Computed values

MgBaC2O6 (R-3) | DFT (PBEsol) | volume: 12.1 Å³ per atom [measured: MgBaC2O6 (R32): volume = 12.21 Å³/atom (diffraction)]
SrAgO2 (C2/m), -1.2% uniaxial strain along [001] | DFT (LDA) | volume: 14.6 Å³ per atom
CaCs2TeS (Ima2) | optB88-vdW | volume: 43.9 Å³ per atom
Ba8Si3GeO16 (Pm) | r2SCAN+rVV10 | volume: 16.0 Å³ per atom
Co2EuGe2 (I4/mmm) | HSEsol | volume: 16.1 Å³ per atom
AlWO4 (Cmmm) | HISS | volume: 9.7 Å³ per atom [measured: AlWO4 (C2/m): volume = 9.78 Å³/atom (diffraction)]
Mg2NaKP2 (P4mm) | DFT (r2SCAN) | volume: 23.2 Å³ per atom
AgGaSe2 (Pmn21) | MACE-MPA-0 (machine-learned potential) | volume: 26.4 Å³ per atom [measured: AgGaSe2 (I-42d): volume = 24.26 Å³/atom (diffraction)]